monoclinic Zr<sub>2</sub>N<sub>2</sub>O (space group P2<sub>1</sub>/m), (001) in-plane biaxial strain of +1.5%
functional: PET-MAD-S 1.6 (machine-learned potential)
volume: 13.0 Å³/atom

rhombohedral Sn<sub>3</sub>SiO<sub>8</sub> (space group R-3)
functional: rigid-ion Morse (force field)
volume: 10.3 Å³/atom

orthorhombic Sn<sub>4</sub>Cu<sub>4</sub>PdAu<sub>3</sub> (space group Amm2), -2.25% strain applied along the [100] axis
functional: PET-OMat-S (machine-learned potential)
volume: 18.2 Å³/atom

cubic AuPtEu<sub>2</sub> (space group Fm-3m)
functional: GGA-PBEsol
volume: 22.8 Å³/atom

orthorhombic tungsten trioxide (space group Cmcm)
functional: CHGNet 0.3.0+D3(BJ) (machine-learned potential)
volume: 16.1 Å³/atom
observed: WO3 (P21/c): volume = 13.24 Å³/atom (diffraction)

orthorhombic WTaC<sub>2</sub> (space group Pmm2)
functional: PET-MAD-S 1.6 (machine-learned potential)
volume: 11.0 Å³/atom

rhombohedral Ga<sub>3</sub>AlO<sub>6</sub> (space group R3), (10-10) in-plane biaxial strain of +1.6%
functional: GGA-PBEsol
volume: 9.6 Å³/atom

alpha-titanium
functional: MEAM (force field)
volume: 17.6 Å³/atom
observed: volume = 17.64 Å³/atom (diffraction)

SnSi3 (space group R-3m)
functional: BLYP
volume: 25.7 Å³/atom

tetragonal lead scandium niobate (space group P4/mmm)
functional: GGA-PBE
volume: 13.7 Å³/atom

monoclinic HgZnCd<sub>4</sub>Te<sub>6</sub> (space group Pm), +0.75% strain applied along the [010] axis
functional: r²SCAN
volume: 34.2 Å³/atom

FePt2Ni (space group P2/m)
functional: EAM (force field)
volume: 12.6 Å³/atom

monoclinic MoTiHf<sub>2</sub>C<sub>4</sub> (space group C2/m), -1.5% strain applied along the [010] axis
functional: GGA-PBEsol
volume: 11.0 Å³/atom

tetragonal PbAgPtMn (space group P-42m)
functional: GGA-PBEsol
volume: 17.8 Å³/atom

β-MnO2 (space group P42/mnm), -1.5% biaxial strain in the (100) plane
functional: GGA-PBEsol
volume: 9.1 Å³/atom
observed: unstrained MnO2 (P42/mnm): volume = 9.25 Å³/atom (diffraction)

trigonal Al<sub>2</sub>PAs (space group P3m1), -0.8% strain applied along the [0001] axis
functional: SevenNet-l3i5 (machine-learned potential)
volume: 22.0 Å³/atom